{"formula": "CoPt3Ni12", "sg": "P4/mmm", "xc": "PBEsol", "atomic volume [Å^3/atom]": 11.3}
{"formula": "C14H12Br4", "sg": "P-1", "case": "P = 1 GPa", "xc": "r2SCAN+D3(BJ)", "atomic volume [Å^3/atom]": 11.4, "experimental value": "C14H12Br4 (P-1) at ambient pressure: volume = 12.28 Å³/atom (100 K, diffraction)"}
{"formula": "MgZn2O3", "sg": "P3m1", "case": "+2.4% uniaxial strain along [11-20]", "xc": "rigid-ion Morse (force field)", "atomic volume [Å^3/atom]": 11.8}
{"formula": "AsF3", "sg": "P6_3", "case": "P = 4 GPa", "xc": "LDA", "remark": "doubtful: it relaxed to a cell whose proportions differ from the given one's by over 8%", "atomic volume [Å^3/atom]": 12.3}
{"formula": "Y8Te3Se", "sg": "Amm2", "xc": "r²SCAN", "atomic volume [Å^3/atom]": 26.7}
{"formula": "GaAl2As3", "sg": "P3m1", "case": "(0001) plane strained biaxially by +3.6%", "xc": "GFN1-xTB (tight binding)", "atomic volume [Å^3/atom]": 23.5}
{"formula": "Y4Sb3Se", "sg": "Pmm2", "xc": "r²SCAN", "atomic volume [Å^3/atom]": 29.4}
{"formula": "In6AlP5Sb2", "sg": "R3m", "case": "(0001) plane strained biaxially by -1.2%", "xc": "MS-B86bl", "atomic volume [Å^3/atom]": 27.4}
{"formula": "In4Al2NAs5", "sg": "P3m1", "xc": "PBEsol", "atomic volume [Å^3/atom]": 24.0}
{"formula": "Ba2IrPtO6", "sg": "P-3m1", "xc": "MACE-MPA-0 (machine-learned potential)", "atomic volume [Å^3/atom]": 15.7}
{"formula": "TiAl2", "sg": "I41/amd", "case": "+1.5% biaxial strain in the (001) plane", "xc": "PBEsol", "atomic volume [Å^3/atom]": 15.9, "experimental value": "unstrained TiAl2 (Cmmm): volume = 16.09 Å³/atom (diffraction)"}
{"formula": "KNbS3", "sg": "Amm2", "xc": "LDA", "atomic volume [Å^3/atom]": 22.0}
{"formula": "C15H15N3O2", "sg": "P-1", "case": "P = 1 GPa", "xc": "vdW-DF2", "atomic volume [Å^3/atom]": 8.9, "experimental value": "C15H15N3O2 (P-1) at ambient pressure: volume = 9.46 Å³/atom (120 K, diffraction)"}
{"formula": "C4H3Cl2NS", "sg": "P2_1/c", "case": "P = 1.5 GPa", "xc": "rVV10", "atomic volume [Å^3/atom]": 12.9, "experimental value": "C4H3Cl2NS (P21/c) at ambient pressure: volume = 15.05 Å³/atom (293 K, diffraction)"}
{"formula": "SrHfO3", "sg": "Cmcm", "case": "+1% strain applied along the [100] axis", "xc": "PET-OMAD-S (machine-learned potential)", "atomic volume [Å^3/atom]": 20.7}
{"formula": "WTiV2O8", "sg": "Cm", "xc": "r²SCAN", "atomic volume [Å^3/atom]": 12.2}